(11-20) CoCu surface in P-6m2, 4.9 Å thick film / PBEsol / net magnetic moment: 0.85 μB per atom
vanadium dioxide, film with its surfaces parallel to the (100) planes, thickness of about 11 Å, with substitution of the outermost O by Se / r²SCAN / net magnetic moment: 0.38 μB per atom
FeCo, (110) film, about 10 Å thick, with Mn for the outermost Co / r²SCAN / net magnetic moment: 2.70 μB per atom
(110) Heusler AlMn2V surface, 10.1 Å thick film / PBE (remark: doubtful) / net magnetic moment: 0.66 μB per atom
O8Ti3V in Cm / PBE / net magnetic moment: 0.08 μB per atom
L12-ordered Fe3Pt / PBEsol / net magnetic moment: 1.97 μB per atom [experiment: Fe0.75Pt0.25 (alloy, Fm-3m): saturation moment per atom 2.2 μB (magnetization)]
CCr2N in P-3m1 / PBEsol / net magnetic moment: 0.10 μB per atom
CoMnSn2 in Fm-3m / PBEsol (remark: not the ground state) / net magnetic moment: 0.68 μB per atom
Co2Ni2PtCuAl6 in Pmm2 / PBEsol / net magnetic moment: 0.08 μB per atom
FeGeSi in Ima2, (010) surface, 5.7 Å film / PBEsol / net magnetic moment: 0.34 μB per atom
CoFeNi in I4mm / PBEsol / net magnetic moment: 1.60 μB per atom [experiment: Fe0.3333Co0.3333Ni0.3333 (alloy, Fm-3m): saturation moment per atom 1.7 μB (5 K, SQUID magnetometry)]
orthorhombic yttrium nickelate / r2SCAN+rVV10 / net magnetic moment: 0.20 μB per atom
(100) strontium nickel tungstate surface in I4/m, 11.2 Å thick film / r2SCAN+rVV10 (remark: not the ground state) / net magnetic moment: 0.20 μB per atom
Cl2I2MnNi in Cm / rev-vdW-DF2 / net magnetic moment: 1.15 μB per atom
(100) Co2Cu surface in C2/m, 9.0 Å thick film / LDA / net magnetic moment: 1.01 μB per atom
Fe4Ni in I4/m, (110) surface, 4.4 Å film / PBEsol / net magnetic moment: 2.41 μB per atom
LiO2Ti, film with its surfaces parallel to the (001) planes, thickness of about 8 Å, with substitution of the outermost Ti by Ni / HSEsol / net magnetic moment: 0.25 μB per atom
FeNi, film with its surfaces parallel to the (101) planes, approximately 8 Å thick / WC / net magnetic moment: 1.70 μB per atom
CoNiO5Sr2 in P4/mmm / TPSS / net magnetic moment: 0.45 μB per atom
(110) CoIn surface in Pm-3m, 4.3 Å thick film / PBEsol (remark: doubtful) / net magnetic moment: 0.57 μB per atom
CuMn in R-3m / PBE (remark: not the ground state) / net magnetic moment: 1.38 μB per atom
FeGe4Mn, film with its surfaces parallel to the (100) planes, thickness of about 9 Å, with substitution of the outermost Ge by Sn / PBE / net magnetic moment: 0.64 μB per atom
(110) Al2CoCu surface in P4/mmm, 8.0 Å thick film / PW91 / net magnetic moment: 0.05 μB per atom
AlBiO6Ti2 in R3 / PBEsol / net magnetic moment: 0.15 μB per atom
(100) AsCoMn surface in P4/nmm, 3.6 Å thick film / PBEsol / net magnetic moment: 1.48 μB per atom
(001) chromium(II) fluoride surface in P21/c, 11.8 Å thick film / r²SCAN / net magnetic moment: 1.33 μB per atom
As2Br2NbV in Cm, 2D sheet, N = 2 layers / PBE+D3(BJ) / net magnetic moment: 0.21 μB per atom
GaMn, film with its surfaces parallel to the (110) planes, roughly 9 Å in thickness, a {100} face of the cubic parent, outermost gallium substituted with tin / LDA / net magnetic moment: 1.19 μB per atom
(110) AsMnNi surface in F-43m, 8.0 Å thick film / LDA / net magnetic moment: 1.32 μB per atom
(110) AlCo2Cu2 surface in Imm2, 4.1 Å thick film / PBEsol / net magnetic moment: 0.59 μB per atom
BaO6SrTiV in Pmmm / WC (remark: doubtful: the smearing may have much effect on the result) / net magnetic moment: 0.09 μB per atom
(111) L12 Ni3Pt surface, 8.4 Å thick film / LDA / net magnetic moment: 0.58 μB per atom